With r2SCAN+rVV10, we obtain for potassium ditelluride (K2Te2) (Pbam) a magnetic moment of 0.00 Bohr magnetons per atom. Calculations on MnGe2O5 (Pnma) with HSE06 yield a calculated bandgap energy of 2.43 eV. With r2SCAN+rVV10, we obtain for the (102) face of Na4AgAlTe4 (Pbca) a specific surface energy of 0.35 J m⁻². Calculations on aluminum orthoborate (AlBO3) (P-62c) with r2SCAN (remark: without LO-TO splitting) yield a highest-frequency Γ mode without LO–TO splitting of 1278 cm-1. With r2SCAN+U, we obtain for CsBaCuO2 (Pnma) a calculated minimum vertical gap between the valence and conduction bands of 2.20 eV. Calculations on MnPt3O6 (Cmmm) (temperature: 300) with Boltzmann equation in the hybrid HSE06 (remark: without scattering by spins) yield an average lattice thermal conductivity at room temperature (HSE06) of 33.1 W m-1 K-1, a HSE06-BTE phonon thermal conductivity at room temperature, minimised over all directions of 22.94 W m-1 K-1 and a κph anisotropy ratio (max/min, 300 K, HSE06-BTE) of 1.92. With r2SCAN+rVV10, we obtain for the (211) face of Ta2WSb (P4_2/mmc) a vacuum work function of 4.07 eV. With r2SCAN, we obtain for Zr2Ta3C4O (R-3m) a crystal density of 11.23 g/cm³, a decomposition energy (negative if stable) of 86 meV/atom, a cohesion energy of 8.05 eV atom⁻¹ and a total density of states (TDOS) at EF of 0.34 per eV per atom. With r2SCAN, we obtain for the (111) face of LiTl2CrF6 (Fm-3m) an IP of 5.37 eV. With r2SCAN, we obtain for Mg2NiZn (Fm-3m) a calculated bandgap energy of 0.00 eV. Calculations on Ta7Fe9Sb8 (F-43m) (double counting: fixed, bands: r2scan, kelvin: 600) with r2SCAN+DMFT at 600 K with a fixed double counting, paramagnetic, with an assumed rate for phonons yield a ρ(T = 600 K) calculated within DMFT of 2313 μΩ·cm and a Seebeck coefficient S of the paramagnetic phase at T = 600 K from DMFT of -45 μV/K. With r2SCAN, we obtain for HfTeS (P-3m1) an α²F-weighted log-average phonon energy from r2SCAN of 10.9 meV and a λ⟨ω²⟩ of 54 meV². Calculations on MnP-type nickel monosilicide (Pnma) with PBEsol yield an intrinsic resistivity at 300 K of 8.7 μΩ·cm. When it is measured, the resistivity is 20.2 μΩ cm (293 K). With PBEsol, we obtain for Li2Ti4C5 (P-3m1) a magnetic moment of 0.00 Bohr magnetons per atom. Calculations on TaAlSi (Fdd2) (spin-orbit: if heavy) with the bands' velocities (r2SCAN, with PBEsol's spin-orbit correction) yield a r²SCAN intraband plasma frequency with spin-orbit coupling correction, if any of 4.39 eV. Calculations on the (211) surface of La3Cu3P4 (I-43d) with PBEsol (remark: may be polar) yield a specific surface energy of 0.92 J m⁻². Calculations on YMg2Si2 (P4/mmm) with r2SCAN yield a modulus of rigidity of 48 GPa and a Young's modulus of 118 GPa. Calculations on CaMnBi2 (P4/nmm) with r2SCAN+rVV10 yield a crystal density of 7.70 g/cm³, a decomposition energy (negative if stable) of -21 meV/atom, a cohesion energy of 3.20 eV atom⁻¹ and a total density of states (TDOS) at EF of 0.23 per eV per atom. With r2SCAN, we obtain for Li2AlNbO4 (P6_3/mmc) (element: O) a mean O 1s core-level shift due to screening of 1.76 eV. Calculations on TiVC2 (P6_3/mmc) with r2SCAN yield a bulk modulus B of 281 GPa. Calculations on CuBe2BS4 (I-4) with r2SCAN yield an ε∞ (r2SCAN) of 6.16. Calculations on calcium oxide (CaO) (P6_3/mmc) (temperature: 300, grain: 20) with r2SCAN yield a r2SCAN Boltzmann-transport lattice thermal conductivity κl along the best-conducting direction at room temperature of 64.49 W m-1 K-1, a κL (avg., isotopically pure, 300 K, r2SCAN-BTE) of 44.22 W m-1 K-1, a four-phonon scattering fraction for heat-carrying modes at room temperature from the Boltzmann transport equation with r2SCAN of 5.5 %, a thermal-conductivity-weighted median phonon mean free path at room temperature from r2SCAN BTE calculations of 76.8 nm, a r2SCAN-BTE κl ∥ a at room temperature of 32.25 W m-1 K-1 and a b-axis lattice thermal conductivity at room temperature from the Boltzmann transport equation with r2SCAN of 32.25 W m-1 K-1. Measurements on CaO (Fm-3m) find a thermal conductivity of 13.9 W/(m K) (ceramic, pore-free). Calculations on BeCo2N2 (Pm) with r2SCAN yield a crystal density of 5.75 g/cm³, a decomposition energy (negative if stable) of 376 meV/atom and a cohesion energy of 4.60 eV atom⁻¹. Calculations on WOF2 (I4/mcm) with r2SCAN+U yield a formation energy per atom of -2.37 eV atom⁻¹. With r2SCAN, we obtain for Gd3RuO7 (Cmc2_1) a formation energy per atom of -2.96 eV atom⁻¹. Calculations on the (11-2) surface of La2NiMnO6 (P21/c) with r2SCAN+U yield a specific surface energy of 1.36 J m⁻². Calculations on the (30-32) surface of LiMnAlF6 (P321) with r2SCAN+U yield a specific surface energy of 0.74 J m⁻². With r2SCAN+rVV10, we obtain for Pd5TlTe2 (I4/mmm) a formation energy per atom of -0.21 eV atom⁻¹. Calculations on ScInSe2 (R-3m) (temperature: 300, bands: hse06, carriers: electrons, doping: 19) with phonons at Γ and the response to a field (r2SCAN+rVV10) yield an AMSET input static dielectric constant ε0 of 40.7 and an effective energy of the polar optical phonons of 19 meV. With AMSET without the carriers' screening of phonons (r2SCAN's bands fitted to HSE06's, with spin-orbit coupling), we obtain for CdTe2 (Pbca) (temperature: 600, bands: hse06, carriers: holes, doping: 19) a Seebeck coefficient calculated with AMSET at 600 K and a hole concentration of 10¹⁹ cm⁻³ of 439 μV/K, a (S²σ)_max for hole doping (AMSET, T = 600 K) of 20.3 μW/(cm K²), a doping-optimised p-type AMSET power factor along the most favourable axis at 600 K of 22.1 μW/(cm K²), a best-to-worst-axis S²σ ratio at 600 K from AMSET, at the hole concentration that maximises the best-axis S²σ of 1.2 and a maximum p-type thermoelectric figure of merit at 600 K (assumed κL) of 0.77. Calculations on rutile-type ruthenium dioxide with r2SCAN yield a mean atomic volume of 10.5 Å^3/atom. In experiments on it, the volume is 10.45 Å³/atom (diffraction). Calculations on Cd8Te7Se (F-43m) with r2SCAN yield a r2SCAN λep at 0.1 e⁻/atom doping of 0.72, an α²F-weighted log-average phonon energy from r2SCAN with 0.1 excess electrons per atom of 3.5 meV, a r2SCAN superconducting transition temperature from anisotropic theory with 0.1 added electrons per atom of 1.5 K and a SC transition temperature (r2SCAN, electron-doped, 0.1 e⁻/atom) of 1.3 K.